CsAgF2 [R-3m]
functional: PBEsol+U
volume: 19.0 Å³/atom

WC-type NbN
functional: PBE
bulk modulus: 315 GPa
experiment: NbN (hexagonal epsilon, P63/mmc): bulk modulus = 373 GPa (ceramic, 300 K, ultrasonic measurements)

Ni3AgCu2In2 [Pmm2]
functional: revPBE
formation energy: 0.05 eV/atom

Ga3P2As [P3m1], +1.6% (0001) biaxial strain, out-of-plane dimension fixed
functional: LDA+SOC
mean electron effective mass: 0.06 m_e

trigonal Se
functional: PBE
remark: doubtful
lattice constant a: 4.455 Å
experiment: a = 4.364, c = 4.959 Å (trigonal (A8))

GaVCGe [P3m1]
functional: PET-OMat-S (machine-learned potential)
volume: 15.7 Å³/atom

Ga2B3N3P2 [Cm]
functional: PET-OMat-S (machine-learned potential)
formation energy: -0.34 eV/atom

WGeSi [Cm], [001] axis strained uniaxially by +1.6%
functional: PBEsol
density of states within about 0.4 eV of the Fermi level: 0.207 states/eV per atom
energy relative to the unstrained cell: 4.304 meV/atom
uniaxial stress, positive in tension: 5.942 GPa

LaLi2In [Fm-3m], under an applied pressure of 2 GPa
functional: AM05
density of states within about 0.2 eV of the Fermi level: 0.265 states/eV per atom
mean Fermi velocity: 3.728 10⁵ m/s

Ir11Ni [P-6m2], uniaxial [1-100] strain of +2.4%, laterally clamped
functional: PBE
remark: doubtful
energy relative to the unstrained cell: 14.41 meV/atom

Pd2NiGe2Si [P-4m2], -3.6% (001) biaxial strain, out-of-plane dimension fixed
functional: PBEsol
mean distance to the nearest neighbour: 2.423 Å
shortest distance from Ge to its first shell of neighbours: 2.494 Å
longest distance from Ge to its first shell of neighbours: 2.848 Å

t-HfO2, [001] axis strained uniaxially by -1%
functional: PBEsol
remark: doubtful; without LO-TO splitting
highest zone-center phonon frequency: 672 cm-1
experiment: unstrained HfO2 (P21/c): highest zone-centre phonon = 773 cm⁻¹ (Raman scattering)

MoSeS [P-3m1], (0001) in-plane biaxial strain of -0.8%
functional: PET-OMat-S+D3(BJ) (machine-learned potential)
energy relative to the unstrained cell: 1.729 meV/atom
mean in-plane stress, positive in tension: -1.930 GPa

GaIn2SbAs2 [I-4m2]
functional: PBE+D3(BJ)
formation energy: -0.12 eV/atom

Y2Mn2O7 [Fd-3m], -2.25% uniaxial strain along [001]
functional: PET-OMat-S+D3(BJ) (machine-learned potential)
volume: 11.1 Å³/atom
experiment: unstrained Y2Mn2O7 (Fd-3m): volume = 11.06 Å³/atom (298 K, diffraction)

ZrTi3Si4 [Pm]
functional: PBE
formation energy: -0.79 eV/atom

TaNbN2 [P-62m]
functional: PET-MAD-S 1.6 (machine-learned potential)
volume: 10.8 Å³/atom

NbCoAl10 [R-3]
functional: PBEsol
density: 3.834 g/cm³
mean distance to the nearest neighbour: 2.677 Å
lattice constant a: 4.919 Å
lattice constant c: 26.14 Å
mean distance from the Nb site to its 12 nearest neighbours: 2.804 Å

TmAu [Pm-3m]
functional: PBE+D3+U
calculated band gap: 0.00 eV

AuCuO [Cmme]
functional: PBE+D3
remark: doubtful: it relaxed to a cell whose proportions differ from the given one's by over 8%
highest zone-centre vibration of the computed cell: 631.7 cm⁻¹

GeSiO4 [P-421m], [001] axis strained uniaxially by +1.5%
functional: PBEsol
mean transverse strain: -0.486 %

Mg4SSe2Te [P3m1]
functional: PBEsol
bulk modulus: 45 GPa

Pd4Ni3 [R-3m], ferromagnetic
functional: r2SCAN
density of states within about 0.4 eV of the Fermi level: 0.929 states/eV per atom
spin polarisation near the Fermi level: -60.93 %
largest spin moment on one atom: 1.130 μB

GaAlNAs [P3m1]
functional: PET-MAD-S 1.6 (machine-learned potential)
volume: 16.5 Å³/atom